DFT results

Q: What does r2SCAN shifted to the HSE06 gap give for tetragonal MgZn2F6 (magnesium zinc fluoride) [P42/mnm]?
A: The n⊥c (λ = 589 nm) is 1.45 and the real part of the refractive index for E ∥ c at 589 nm is 1.48.

Q: What does r2SCAN+U shifted to the HSE06 gap give for tetragonal TlFe(AsO4)2 [I-4m2]?
A: The n⊥c (λ = 589 nm) is 2.11 and the real part of the refractive index for E ∥ c at 589 nm is 2.22.

Q: What does r2SCAN shifted to the HSE06 gap give for rhombohedral La3RhO6 (lanthanum rhodium oxide) [R-3]?
A: The n⊥c (λ = 589 nm) is 2.23 and the real part of the refractive index for E ∥ c at 589 nm is 2.11.

Task: estimate the r2SCAN shifted to the HSE06 gap result for monoclinic RaNi2S4 (radium nickel sulfide) [P21/m].
Answer: RI (λ = 589 nm, ⊥ ab plane) 3.02, real part of the refractive index for E ∥ b at 589 nm 3.35 and RI at 589 nm (along a) 3.90

Q: What does r2SCAN shifted to the HSE06 gap give for trigonal RbBaGaF6 (rubidium barium gallium fluoride) [P-31c]?
A: The n⊥c (λ = 589 nm) is 1.47 and the real part of the refractive index for E ∥ c at 589 nm is 1.44.

Task: estimate the r2SCAN+rVV10 shifted to the HSE06 gap result for triclinic C23H16 [P-1].
Answer: refractive index (589 nm, nearly ⊥ bc plane) 1.70, index of refraction at 589 nm for light polarized 17° from the c-axis 2.08 and n (λ = 589 nm, E at 35° to b) 2.23

Q: What does r2SCAN+rVV10 shifted to the HSE06 gap give for Cs3DyY2S6 [C2/m]?
A: The RI (λ = 589 nm, ⊥ ab plane) is 2.22, the RI at 589 nm (along a) is 2.29 and the real part of the refractive index for E ∥ b at 589 nm is 2.29.

Task: estimate the r2SCAN+rVV10 shifted to the HSE06 gap result for monoclinic C14H14Cl2N4O4 [P21/c].
Answer: index of refraction at 589 nm for light polarized 46° from the c-axis 1.67, real part of the refractive index for E ∥ b at 589 nm 1.81 and refractive index at 589 nm in a direction 32° from the a axis 2.02

Q: What does r2SCAN shifted to the HSE06 gap give for tetragonal SrBeAsF [P4/nmm]?
A: The n⊥c (λ = 589 nm) is 2.84 and the real part of the refractive index for E ∥ c at 589 nm is 2.47.

Experiment gives MgTiO3 (geikielite, R-3) a refractive index of 2.31 (at 589 nm, in the basal plane) and a refractive index of 1.95 (single crystal, along c, natural mineral).
Task: estimate the r2SCAN shifted to the HSE06 gap result for LiNbO3-type MgTiO3.
Answer: n⊥c (λ = 589 nm) 2.19 and real part of the refractive index for E ∥ c at 589 nm 2.05

Q: What does r2SCAN shifted to the HSE06 gap give for trigonal MgIrF6 (magnesium iridium fluoride) [P312]?
A: The n⊥c (λ = 589 nm) is 1.70 and the real part of the refractive index for E ∥ c at 589 nm is 1.72.

Task: estimate the r2SCAN shifted to the HSE06 gap result for Cs2Mo3O9(TeO3) [P63].
Answer: n⊥c (λ = 589 nm) 2.19 and real part of the refractive index for E ∥ c at 589 nm 2.18

Q: What does r2SCAN shifted to the HSE06 gap give for BaCa2F7 [C2/m]?
A: The refractive index at 589 nm in a direction 28° from the a axis is 0.88, the index of refraction at 589 nm for light polarized 37° from the c-axis is 1.05 and the real part of the refractive index for E ∥ b at 589 nm is 1.08.

Q: What does r2SCAN+rVV10 shifted to the HSE06 gap give for Tl3BeCl5 [I4/mcm]?
A: The n⊥c (λ = 589 nm) is 2.09 and the real part of the refractive index for E ∥ c at 589 nm is 2.06.

Q: What does r2SCAN+rVV10 shifted to the HSE06 gap give for GePSe [Pnna]?
A: The RI at 589 nm (along a) is 3.20, the real part of the refractive index for E ∥ b at 589 nm is 3.25 and the real part of the refractive index for E ∥ c at 589 nm is 3.06.

Task: estimate the r2SCAN shifted to the HSE06 gap result for orthorhombic KBa4(BO3)3 [Ama2].
Answer: RI at 589 nm (along a) 1.75, real part of the refractive index for E ∥ b at 589 nm 1.75 and real part of the refractive index for E ∥ c at 589 nm 1.77

Q: What does r2SCAN shifted to the HSE06 gap give for monoclinic Na3TaF8 (sodium tantalum fluoride) [C2/c]?
A: The real part of the refractive index for E ∥ b at 589 nm is 1.46, the refractive index at 589 nm in a direction 45° from the a axis is 1.48 and the index of refraction at 589 nm for light polarized 14° from the c-axis is 1.49.

Task: estimate the r2SCAN shifted to the HSE06 gap result for monoclinic KAlP4O12 [C2/m].
Answer: refractive index at 589 nm in a direction 36° from the a axis 1.51, real part of the refractive index for E ∥ b at 589 nm 1.52 and index of refraction at 589 nm for light polarized 25° from the c-axis 1.53

Measurements on CaZnSi2O6 (C2/c) find a refractive index of 1.72 (powder, at 589 nm, middle principal value, optical microscopy).
Task: estimate the r2SCAN shifted to the HSE06 gap result for petedunnite (CaZnSi2O6) [C2/c].
Answer: index of refraction at 589 nm for light polarized 36° from the c-axis 1.70, real part of the refractive index for E ∥ b at 589 nm 1.71 and refractive index at 589 nm in a direction 52° from the a axis 1.73

Q: What does r2SCAN shifted to the HSE06 gap give for monoclinic La2W3O12 (lanthanum tungsten oxide) [C2/c]?
A: The real part of the refractive index for E ∥ b at 589 nm is 1.99, the refractive index (589 nm, nearly ⊥ bc plane) is 2.02 and the index of refraction at 589 nm for light polarized 9° from the c-axis is 2.05.

Task: estimate the r2SCAN+rVV10 shifted to the HSE06 gap result for rhombohedral Tl8NpS6 (thallium neptunium sulfide) [R-3].
Answer: n⊥c (λ = 589 nm) 3.50 and real part of the refractive index for E ∥ c at 589 nm 3.65

Task: estimate the r2SCAN+rVV10 shifted to the HSE06 gap result for Rb2TaCl4F2 [C2/m].
Answer: refractive index at 589 nm in a direction 6° from the a axis 1.64, real part of the refractive index for E ∥ b at 589 nm 1.76 and refractive index at 589 nm for light polarized nearly perpendicular to the ab plane 1.76

Q: What does r2SCAN+U shifted to the HSE06 gap give for orthorhombic MnSeO4 [Cmcm]?
A: The RI at 589 nm (along a) is 1.83, the real part of the refractive index for E ∥ b at 589 nm is 1.84 and the real part of the refractive index for E ∥ c at 589 nm is 1.84.

Q: What does r2SCAN shifted to the HSE06 gap give for huntite-type YGa3(BO3)4 [R32]?
A: The n⊥c (λ = 589 nm) is 1.81 and the real part of the refractive index for E ∥ c at 589 nm is 1.74.

Q: What does r2SCAN shifted to the HSE06 gap give for orthorhombic LiMoO2(AsO4) [Pna21]?
A: The RI at 589 nm (along a) is 2.02, the real part of the refractive index for E ∥ b at 589 nm is 2.18 and the real part of the refractive index for E ∥ c at 589 nm is 2.03.

Task: estimate the r2SCAN shifted to the HSE06 gap result for monoclinic K2CmF7 [C2/c].
Answer: index of refraction at 589 nm for light polarized 51° from the c-axis 1.07, refractive index at 589 nm in a direction 15° from the a axis 1.11 and real part of the refractive index for E ∥ b at 589 nm 1.60

Task: estimate the r2SCAN+rVV10 shifted to the HSE06 gap result for Ba3O2At2 [C2/m].
Answer: refractive index at 589 nm normal to the bc plane 2.00, real part of the refractive index for E ∥ b at 589 nm 2.06 and real part of the refractive index for E ∥ c at 589 nm 2.11

Task: estimate the r2SCAN+rVV10 shifted to the HSE06 gap result for rhombohedral Rb4HoTm3Se8 (rubidium holmium thulium selenide) [R-3m].
Answer: n⊥c (λ = 589 nm) 2.45 and real part of the refractive index for E ∥ c at 589 nm 2.31

Task: estimate the r2SCAN+rVV10 shifted to the HSE06 gap result for rhombohedral FrGdTe2 (francium gadolinium telluride) [R-3m].
Answer: n⊥c (λ = 589 nm) 2.94 and real part of the refractive index for E ∥ c at 589 nm 2.74

Task: estimate the r2SCAN shifted to the HSE06 gap result for orthorhombic RbKPt2O4 (rubidium potassium platinum oxide) [Amm2].
Answer: RI at 589 nm (along a) 0.04, real part of the refractive index for E ∥ b at 589 nm 1.71 and real part of the refractive index for E ∥ c at 589 nm 2.05

Q: What does r2SCAN+rVV10 shifted to the HSE06 gap give for orthorhombic AgInSnSe3 (silver indium tin selenide) [Cmcm]?
A: The RI at 589 nm (along a) is 4.68, the real part of the refractive index for E ∥ b at 589 nm is 4.87 and the real part of the refractive index for E ∥ c at 589 nm is 4.82.

Q: What does r2SCAN shifted to the HSE06 gap give for triclinic Na6Be8O11 (sodium beryllium oxide) [P-1]?
A: The n (λ = 589 nm, E at 60° to b) is 1.57, the refractive index at 589 nm in a direction 35° from the a axis is 1.57 and the index of refraction at 589 nm for light polarized 23° from the c-axis is 1.59.